First-principles data

trigonal InGa$_5$As$_5$Sb (P3m1) / r2SCAN meta-GGA / unit-cell edge length a: 4.101 Å / c lattice constant: 20.36 Å / ρ: 5.372 g/cm^3 / mean distance to the closest neighbouring atom: 2.488 Å
IrAsTe (Pmn21) / DFT (PBEsol) / unit-cell edge length a: 3.930 Å / b: 5.021 Å / c lattice constant: 6.177 Å / ρ: 10.75 g/cm^3 / mean distance to the closest neighbouring atom: 2.514 Å / average distance from As to its 4 nearest neighbors: 2.536 Å; vs experiment: IrAsTe (pyrite-type derivative): density 11.19 g/cm³ (298 K, X-ray density)
hexagonal SrMg$_2$Ag$_3$ (P6/mmm) / r2SCAN meta-GGA / unit-cell edge length a: 5.944 Å / c lattice constant: 4.466 Å / ρ: 5.588 g/cm^3 / mean distance to the closest neighbouring atom: 2.919 Å
ZrAgAl (P-6m2), +0.75% uniaxial strain along [0001] / r2SCAN meta-GGA / unit-cell edge length a: 4.492 Å / c lattice constant: 3.210 Å / ρ: 6.692 g/cm^3 / mean distance to the closest neighbouring atom: 2.746 Å / shortest Ag–neighbor distance in the first coordination shell: 2.594 Å / longest center-to-vertex distance in the Ag coordination polyhedron: 2.594 Å
L12 MnNi$_3$ (Pm$\bar{3}$m) / r2SCAN meta-GGA / unit-cell edge length a: 3.548 Å / ρ: 8.587 g/cm^3 / mean distance to the closest neighbouring atom: 2.509 Å; vs experiment: a = 3.593 Å (diffraction)
monoclinic AgS$_2$ (Cc) / DFT (PBEsol) / unit-cell edge length a: 6.331 Å / b: 11.00 Å / c lattice constant: 7.650 Å / ρ: 4.624 g/cm^3 / mean distance to the closest neighbouring atom: 2.198 Å / ∠(a, c) of the conventional cell: 112.0 °
orthorhombic MgZn$_4$SeTe$_4$ (Imm2), ε_[001] = +1.2%, uniaxial / r2SCAN meta-GGA / unit-cell edge length a: 4.289 Å / b: 4.292 Å / c lattice constant: 30.87 Å / ρ: 5.115 g/cm^3 / mean distance to the closest neighbouring atom: 2.620 Å / shortest Zn–neighbor distance in the first coordination shell: 2.521 Å
monoclinic SrCaAu$_2$Zn$_2$ (C2/m) / DFT (PBEsol) / unit-cell edge length a: 7.814 Å / b: 4.504 Å / c lattice constant: 7.709 Å / ρ: 7.986 g/cm^3 / mean distance to the closest neighbouring atom: 2.813 Å / average distance from Sr to its 14 nearest neighbors: 3.447 Å
tetragonal Hf$_2$SiP$_3$ (P$\bar{4}$m2) / DFT (PBEsol) / unit-cell edge length a: 3.472 Å / c lattice constant: 7.941 Å / ρ: 8.292 g/cm^3 / mean distance to the closest neighbouring atom: 2.578 Å
orthorhombic Al$_5$P$_2$As$_2$Sb (Imm2), under 6 GPa / r2SCAN meta-GGA / unit-cell edge length a: 3.940 Å / b: 3.941 Å / c lattice constant: 27.76 Å / ρ: 3.609 g/cm^3 / mean distance to the closest neighbouring atom: 2.392 Å / shortest P–neighbor distance in the first coordination shell: 2.349 Å
trigonal Ga$_4$Al$_4$TeSe$_7$ (P3m1), ε_[11$\bar{2}$0] = -1%, uniaxial / r2SCAN+D3(BJ) / unit-cell edge length a: 3.787 Å / c lattice constant: 32.75 Å / ρ: 4.383 g/cm^3 / mean distance to the closest neighbouring atom: 2.458 Å / shortest Ga–neighbor distance in the first coordination shell: 2.418 Å / longest center-to-vertex distance in the Ga coordination polyhedron: 2.585 Å
orthorhombic AgHS (Aem2), -1.5% equibiaxial strain in (100) / HSE06+D3 / unit-cell edge length a: 4.835 Å / b: 7.459 Å / c lattice constant: 6.323 Å / ρ: 4.105 g/cm^3 / mean distance to the closest neighbouring atom: 1.689 Å / shortest Ag–neighbor distance in the first coordination shell: 2.367 Å
hexagonal LuAuGe (P6$_3$mc), ε_[1$\bar{1}$00] = +2%, uniaxial / DFT (PBEsol) / unit-cell edge length a: 4.435 Å / c lattice constant: 7.000 Å / ρ: 12.57 g/cm^3 / mean distance to the closest neighbouring atom: 2.711 Å / shortest Lu–neighbor distance in the first coordination shell: 2.901 Å / longest center-to-vertex distance in the Lu coordination polyhedron: 3.501 Å; vs experiment: unstrained LuAuGe (P63mc): a = 4.377, c = 7.117 Å (single crystal, 295 K, single-crystal X-ray diffraction)
trigonal InAl$_5$As$_3$P$_3$ (P3m1), -1% equibiaxial strain in (0001) / HSE06 hybrid DFT / unit-cell edge length a: 3.950 Å / c lattice constant: 19.70 Å / ρ: 3.539 g/cm^3 / mean distance to the closest neighbouring atom: 2.406 Å / shortest P–neighbor distance in the first coordination shell: 2.370 Å / longest center-to-vertex distance in the P coordination polyhedron: 2.403 Å
tetragonal Si$_5$CGe$_4$ (I$\bar{4}$m2), under 3 GPa / r2SCAN meta-GGA / unit-cell edge length a: 3.710 Å / c lattice constant: 26.43 Å / ρ: 4.043 g/cm^3 / mean distance to the closest neighbouring atom: 2.257 Å / shortest C–neighbor distance in the first coordination shell: 2.087 Å / longest center-to-vertex distance in the C coordination polyhedron: 2.087 Å
HgBi2F8 (C2/m) / r2SCAN meta-GGA / unit-cell edge length a: 10.57 Å / b: 7.405 Å / c lattice constant: 4.636 Å / ρ: 7.497 g/cm^3 / mean distance to the closest neighbouring atom: 2.216 Å / ∠(a, c) of the conventional cell: 109.9 °
hexagonal Ti$_5$Ta (P$\bar{6}$2m) / r2SCAN meta-GGA / unit-cell edge length a: 5.077 Å / c lattice constant: 4.699 Å / ρ: 6.653 g/cm^3 / mean distance to the closest neighbouring atom: 2.892 Å
B2 cobalt monosilicide / r2SCAN meta-GGA / unit-cell edge length a: 2.763 Å / ρ: 6.852 g/cm^3 / mean distance to the closest neighbouring atom: 2.393 Å; vs experiment: CoSi (P213): density 6.582 g/cm³ (X-ray)
orthorhombic LaGa$_2$Al$_2$ (Fmmm) / DFT (PBEsol) / unit-cell edge length a: 5.975 Å / b: 5.979 Å / c lattice constant: 11.11 Å / ρ: 5.564 g/cm^3 / mean distance to the closest neighbouring atom: 2.691 Å / average distance from Ga to its 5 nearest neighbors: 2.585 Å
orthorhombic Sc$_2$AgGa$_3$ (Pmm2) / r2SCAN meta-GGA / unit-cell edge length a: 3.228 Å / b: 4.411 Å / c lattice constant: 7.583 Å / ρ: 6.260 g/cm^3 / mean distance to the closest neighbouring atom: 2.664 Å / longest center-to-vertex distance in the Ga coordination polyhedron: 2.548 Å
rhombohedral Ta$_2$InC (R3m) / r2SCAN meta-GGA / unit-cell edge length a: 3.131 Å / c lattice constant: 21.87 Å / ρ: 13.11 g/cm^3 / mean distance to the closest neighbouring atom: 2.390 Å
hexagonal SrPd$_2$In (P6$_3$/mmc), ε_[11$\bar{2}$0] = +0.5%, uniaxial / r2SCAN meta-GGA / unit-cell edge length a: 4.614 Å / c lattice constant: 10.27 Å / ρ: 7.254 g/cm^3 / mean distance to the closest neighbouring atom: 2.810 Å / shortest Sr–neighbor distance in the first coordination shell: 3.098 Å / longest center-to-vertex distance in the Sr coordination polyhedron: 3.709 Å
Hf3Fe2Ni (P4/mmm) / r2SCAN meta-GGA / unit-cell edge length a: 3.110 Å / c lattice constant: 9.558 Å / ρ: 12.68 g/cm^3 / mean distance to the closest neighbouring atom: 2.711 Å / shortest Fe–neighbor distance in the first coordination shell: 2.705 Å / longest center-to-vertex distance in the Fe coordination polyhedron: 2.708 Å
tetragonal Ta$_4$N$_3$ (I4/mmm) / r2SCAN meta-GGA / unit-cell edge length a: 4.381 Å / c lattice constant: 8.577 Å / ρ: 15.45 g/cm^3 / mean distance to the closest neighbouring atom: 2.166 Å / shortest Ta–neighbor distance in the first coordination shell: 2.144 Å / longest center-to-vertex distance in the Ta coordination polyhedron: 2.300 Å